Calculated properties

B11 AuTi; DFT (PBEsol); volume: 16.4 Å³/atom [measured: AuTi (Pm-3m): volume = 17.23 Å³/atom (diffraction)]
BSbO4 (space group F-43m, #216); MACE-MPA-0 (machine-learned potential) (remark: without LO-TO splitting); highest optical phonon frequency at Γ: 1084 cm⁻¹
NbY6O12 (space group R-3, #148); MACE-MPA-0 (machine-learned potential); volume: 14.0 Å³/atom
B5Al3P5As3 (space group P3m1, #156); PET-OMAD-S (machine-learned potential); compression modulus: 109 GPa
Hg4Cu3Au (space group P4/mmm, #123); DFT (PBEsol); softest optical mode frequency at q = 0 (negative if unstable): 24.46 cm⁻¹
PdZr8 (space group I4/mmm, #139), at the lattice parameters of Ta8Pd; optB88-vdW; DOS near E_F (about ±0.2 eV): 1.254 states/eV per atom
PtCu2Fe (space group P4/mmm, #123); hybrid DFT (HSE06); magnetic moment per atom: 0.96 μ_B/atom
K2SrO2 (space group P-3m1); SevenNet-l3i5 (machine-learned potential) (remark: doubtful: it relaxed to a cell whose proportions differ from the given one's by over 8%; without LO-TO splitting); highest optical phonon frequency at Γ: 372 cm⁻¹
TaCuCo4 (space group F-43m); PET-OMat-S (machine-learned potential); softest optical mode frequency at q = 0 (negative if unstable): 100.8 cm⁻¹
AgScBa2O4 (space group P4/mmm, #123); MACE-MPA-0+D3(BJ) (machine-learned potential); G_VRH: 29.46 GPa; isotropic Young's modulus in the Voigt–Reuss–Hill (VRH) scheme: 79.32 GPa; c11: 165.1 GPa; c12: 48.96 GPa; c13: 40.80 GPa; c33: 181.8 GPa
Nb2GaC MAX phase (space group P63/mmc), +0.75% biaxial strain in the (0001) plane; MACE-MPA-0 (machine-learned potential); softest optical mode frequency at q = 0 (negative if unstable): 80.75 cm⁻¹
ordered In0.5Al0.5S (space group C2/c, #15); MACE-MPA-0 (machine-learned potential); formation energy from the elements: -0.80 eV per atom
Pb5Sn3Rh4 (space group P-43m, #215); hybrid DFT (HSE06); formation energy from the elements: -0.29 eV per atom
CuMoBa2N (space group P4/mmm, #123); DFT (r2SCAN); magnetic moment per atom: 0.43 μ_B/atom
Zn4AgInY6 (space group I4/mmm, #139); DFT (PBEsol); softest optical mode frequency at q = 0 (negative if unstable): 38.60 cm⁻¹
MnVRb2F6 (space group Fm-3m, #225); PBEsol+U; softest optical mode frequency at q = 0 (negative if unstable): 74.96 cm⁻¹
InAuRa2O4 (space group P4/mmm, #123); r2SCAN+D3(BJ); volume: 18.9 Å³/atom
Ag2CdGeS2Te2 (space group Fmm2); PET-MAD-S 1.6 (machine-learned potential) (remark: without LO-TO splitting); highest optical phonon frequency at Γ: 313 cm⁻¹
MoNa2O2Se2 (space group C2/c, #15); DFT (PBEsol); static relative permittivity: 9.8
RhV2C (space group R3m, #160); DFT (r2SCAN); phonon-limited basal-plane resistivity at 300 K: 22.31 micro-ohm cm; e-ph resistivity at 300 K (I ∥ c): 64.16 micro-ohm cm; λ_ep: 0.498; electronic MFP λ_e (T = 300 K): 4.771 nm
Li3RbCsI5 (space group Cm, #8); DFT (PBEsol); formation energy from the elements: -1.50 eV per atom
TiIn2ZnO6 (space group R3, #146), under uniaxial strain of -1.5% in the [0001] direction; DFT (PBEsol); softest optical mode frequency at q = 0 (negative if unstable): 106.1 cm⁻¹; average high-frequency dielectric constant: 5.489; polarization-averaged long-wavelength refractive index: 2.343; signed birefringence (n_ε − n_ω): -0.146
WIn2PO8 (space group Cmmm); TPSS (remark: doubtful: it includes the strain energy of another functional's geometry); formation energy from the elements: -1.68 eV per atom
CrB-type VB, (100) biaxial strain, ε = +1.2%; optB88-vdW (remark: without LO-TO splitting); highest optical phonon frequency at Γ: 716 cm⁻¹
Ba4PtPd (space group C2/m); DFT (r2SCAN) (remark: without LO-TO splitting); highest optical phonon frequency at Γ: 103 cm⁻¹
IrNaS2 (space group P-3m1, #164); DFT (r2SCAN); formation energy from the elements: -0.87 eV per atom
CuTaGe2 (space group P4/mmm, #123); PET-OMAD-S (machine-learned potential) (remark: without LO-TO splitting); highest optical phonon frequency at Γ: 224 cm⁻¹
Ti2Ru (space group I4/mmm, #139); PBEsol+DMFT; maximum long-time d-shell magnetic moment in the paramagnetic phase: 0.126 μB; instantaneous d-shell moment (maximum over sites): 1.622 μB; QP mass enhancement: 1.152
SnZn2SeS3 (space group Cm, #8); DFT (PBEsol); m_h* (harmonic average over directions): 0.350 m_e; G_VRH: 23.11 GPa; isotropic Young's modulus in the Voigt–Reuss–Hill (VRH) scheme: 57.79 GPa; maximum zone-centre phonon frequency ω_max of the modelled cell: 334.3 cm⁻¹; formation energy referenced to the I-42m phases of Zn2SnSe4 and Zn2SnS4: 2.384 meV atom⁻¹; Poisson's ratio (Voigt–Reuss–Hill average): 0.250
CoKO2 (space group P4/nmm, #129), (001) biaxial strain, ε_∥ = +2%, ε_⊥ = 0; hybrid DFT (HSE06) (remark: not the ground state); largest single-site spin moment (m_max): 2.919 μB; total energy per atom referenced to zero strain: 7.629 meV atom⁻¹; average in-plane stress (tensile positive): 4.037 GPa
Al2LiNaO4 (space group R-3m, #166), 1/1 superlattice; DD-RSH-CAM; computed band gap: 9.72 eV
PbRu (space group Pm-3m, #221); WC; average electron speed at the Fermi level: 5.092 10⁵ m/s